Calculated properties

At the DFT-PBEsol level, β-CsCrCl3 (remark: not the ground state) shows a net magnetic moment μ of 0.80 μB per atom.
At the DFT (LDA) level, B4 Co1 Fe1 Ni2 [Pmm2] (ordered, space group Pmm2, 40% unlike pairs) shows a net magnetic moment μ of 0.16 μB per atom.
At the DFT (LDA) level, a nanosheet of C2 Mn1 N2 S2 (in the unit cell of CoC2N2S2) shows a net magnetic moment μ of 0.14 μB per atom.
According to DFT-PBE, Gd1 Na1 O2 [I41/amd] (+3% (001) biaxial strain) has a net magnetic moment μ of 1.75 μB per atom.
According to DFT-PBE, Mn2 Pt1 [Immm] (remark: not the ground state) has a net magnetic moment μ of 2.61 μB per atom.
According to hybrid DFT (HSE06), cubic SrRuO3 has a net magnetic moment μ of 0.40 μB per atom. In experiments on SrRuO3 (orthorhombic), the saturation moment per atom is 0.28 μB (low temperature).
According to DFT-PBE, Al1 Fe1 Ni2 [P4/mmm] (-1.5% uniaxial strain parallel to [001]) has a net magnetic moment μ of 0.84 μB per atom.
At the DFT-PBE level, Co1 La1 P1 [P213] shows a net magnetic moment μ of 0.00 μB per atom.
At the DFT (r2SCAN) level, Cu3Au-type Pt3Mn shows a net magnetic moment μ of 1.16 μB per atom. In experiments on Pt3Mn (Pm-3m), the saturation moment per atom is 1.01 μB (Cu3Au type, 0 K, ordered state).
According to r²SCAN+rVV10, Br2 Ni1 [R-3m] (+0.8% (0001) biaxial strain) has a net magnetic moment μ of 0.67 μB per atom.
At the DFT (LDA) level, Mn3 S2 Se1 [I-4m2] ((001)-plane biaxial strain: -3.6%, cell clamped out of plane) (remark: not the ground state) shows a net magnetic moment μ of 2.42 μB per atom.
At the PW91 level, Ni3 Pd1 [Cmmm] shows a net magnetic moment μ of 0.59 μB per atom. In the lab, Ni0.75Pd0.25 (alloy, Fm-3m) shows a saturation moment per atom of 0.59 μB.
At the DFT-PBE level, Co3 Mn3 Sn2 [Amm2] shows a net magnetic moment μ of 1.43 μB per atom.
According to DFT-PBEsol, Ca2 Cr1 O4 [I4/mmm] (-1.5% (001) biaxial strain) has a net magnetic moment μ of 0.27 μB per atom.
According to LDA (VWN), DyY [P-6m2] has a net magnetic moment μ of 2.34 μB per atom.
According to DFT-PBE, infinite-layer SrFeO2 (↑↓↑↓ spin stacking of (100) planes) has a net magnetic moment μ of 0.00 μB per atom.
At the DFT (r2SCAN) level, TlZnVO4 [P21] shows a net magnetic moment μ of 0.00 μB per atom.
At the TASK level, Br2 Cr1 [P-1] shows a net magnetic moment μ of 0.00 μB per atom.
At the DFT (r2SCAN) level, Cr4 F13 K1 [I-4] shows a net magnetic moment μ of 0.00 μB per atom.
According to DFT-PBEsol, Mo1 S1 Se3 V1 [P3m1] has a net magnetic moment μ of 0.14 μB per atom.
At the revTPSS level, Fe3 Li3 O8 Pd1 [R-3m] ((0001)-plane biaxial strain: +1.6%, cell clamped out of plane) shows a net magnetic moment μ of 1.00 μB per atom.
At the DFT-PBEsol level, La2 Ni1 O6 Ti1 [P4/mmm] shows a net magnetic moment μ of 0.06 μB per atom.
According to DFT-PBE, Fe2 Ni1 [Fd-3m] has a net magnetic moment μ of 1.65 μB per atom.
According to r²SCAN+rVV10, Mn1 P2 S6 V1 [C2] has a net magnetic moment μ of 0.20 μB per atom.